Calculated properties

Lu$_{4}$CoSn$_{8}$ (space group Pmm2, No. 25); DFT-r2SCAN; atomic volume 23.9 Å3/atom
body-centered cubic metallic silver; PET-MAD-S 1.6 (machine-learned potential); atomic volume 17.6 Å3/atom [experiment: Ag (Fm-3m): volume = 17.05 Å³/atom (293 K, diffraction)]
NiCu$_{2}$ (space group Fm$\bar{3}$m, No. 225); DFT-PBEsol; atomic volume 13.1 Å3/atom
CaAl$_{2}$HfO$_{6}$ (space group Imm2, No. 44), pressure: 8 GPa; DFT-PBE; atomic volume 9.8 Å3/atom
alpha-dibismuth triselenide; PBE+D3(BJ); atomic volume 28.1 Å3/atom [experiment: volume = 28.38 Å³/atom (diffraction)]
In6NP3Sb2 (space group P3m1); MACE-MPA-0 (machine-learned potential); atomic volume 27.5 Å3/atom
KLuS$_{2}$ (potassium lutetium sulfide) (space group R$\bar{3}$m, No. 166), pressure: 2 GPa; DFT-PBEsol; atomic volume 23.2 Å3/atom [experiment: KLuS2 (R-3m) at ambient pressure: volume = 24.61 Å³/atom (301 K, diffraction)]
ordered CuIn$_{0.5}$Al$_{0.5}$O$_{2}$ (space group P$\bar{3}$m1, No. 164), pressure: 1.5 GPa; SevenNet-l3i5+D3(BJ) (machine-learned potential); atomic volume 11.7 Å3/atom
CuIn$_{2}$GeO$_{6}$ (space group P$\bar{6}$m2, No. 187), -1.5% (11$\bar{2}$0) biaxial strain; CHGNet 0.3.0 (machine-learned potential); atomic volume 12.1 Å3/atom
ordered W$_{0.75}$Mo$_{0.25}$S$_{0.5}$Se$_{1.5}$ (space group P3m1, No. 156), uniaxial [11$\bar{2}$0] strain of +1.2%; GFN1-xTB (tight binding); atomic volume 18.6 Å3/atom
NbMo$_{2}$CrN$_{4}$ (space group P2/m, No. 10), +1.5% (100) biaxial strain; MACE-MPA-0 (machine-learned potential); atomic volume 10.0 Å3/atom
ordered InP$_{0.8}$Sb$_{0.2}$ (space group R3m, No. 160), +1% (11$\bar{2}$0) biaxial strain; PET-OMat-S (machine-learned potential); atomic volume 28.7 Å3/atom
YInN2 (space group Cm), +2.4% biaxial strain in the (010) plane; DFT-PBEsol; atomic volume 13.9 Å3/atom
InAu$_{2}$Sb$_{3}$ (space group Imm2, No. 44); DFT-PBE; atomic volume 29.0 Å3/atom
Rb4GaVF12 (space group P-3m1), -3% uniaxial strain along [0001]; r²SCAN+D3(BJ); atomic volume 15.7 Å3/atom
SrSnO$_{3}$ (strontium tin oxide) (space group Imma, No. 74); rigid-ion Morse (force field); atomic volume 13.4 Å3/atom [experiment: SrSnO3 (Pnma): volume = 13.13 Å³/atom (diffraction)]
B20 CoSi (space group P213), at 8 GPa; RPBE; atomic volume 10.8 Å3/atom
LuPdIn (space group P$\bar{6}$2m, No. 189), -2% (0001) biaxial strain; PET-MAD-S 1.6 (machine-learned potential); atomic volume 20.5 Å3/atom
rutile SnO2 (space group P42/mnm), +2% biaxial strain in the (001) plane; DFT-PBE; atomic volume 13.2 Å3/atom [experiment: unstrained SnO2 (P42/mnm): volume = 11.97 Å³/atom (diffraction)]
VOF$_{3}$ (vanadium trifluoride oxide) (space group Pnc2, No. 30), +0.75% (100) biaxial strain; PET-OMat-S+D3(BJ) (machine-learned potential); atomic volume 13.9 Å3/atom [experiment: unstrained VOF3 (P21/c): volume = 13.02 Å³/atom (183 K, diffraction)]
BiSi$_{2}$NbO$_{8}$ (space group I$\bar{4}$m2, No. 119), uniaxial [001] strain of +2.25%; PET-OMat-S (machine-learned potential); atomic volume 12.0 Å3/atom
Sr$_{2}$HfTaO$_{6}$ (space group C2/m, No. 12); MACE-MPA-0 (machine-learned potential); atomic volume 13.6 Å3/atom
NaCaCoF$_{6}$ (space group C2/c, No. 15); PBE+U; atomic volume 13.9 Å3/atom
SnSi7 (space group Cm); DFT-PBEsol; atomic volume 21.6 Å3/atom
YScInN$_{3}$ (space group P3m1, No. 156); MACE-MPA-0 (machine-learned potential); atomic volume 13.1 Å3/atom
FeMn2SnO6 (space group R3); DFT-PBE (remark: not the ground state); atomic volume 11.1 Å3/atom
Co$_{3}$O$_{4}$ (cobaltosic oxide) (space group Fd$\bar{3}$m, No. 227), uniaxial [001] strain of +1.5%; DFT-PBE (remark: doubtful); atomic volume 9.3 Å3/atom [experiment: unstrained Co3O4 (Fd-3m): volume = 9.37 Å³/atom (diffraction)]
Sr$_{3}$CdIrO$_{6}$ (space group R$\bar{3}$c, No. 167); DFT (LDA); atomic volume 13.5 Å3/atom
RuV2WO10 (space group Pmn21), +3% biaxial strain in the (001) plane; PET-OMat-S (machine-learned potential); atomic volume 17.2 Å3/atom
Hf2SnNbO8 (space group Amm2); PET-OMat-S (machine-learned potential); atomic volume 11.6 Å3/atom
In$_{7}$NP$_{3}$As$_{3}$ (space group Imm2, No. 44), -0.75% (001) biaxial strain; SevenNet-l3i5+D3(BJ) (machine-learned potential); atomic volume 24.8 Å3/atom
Hg$_{3}$Se$_{2}$Te (space group P3m1, No. 156); DFT-PBEsol; atomic volume 30.9 Å3/atom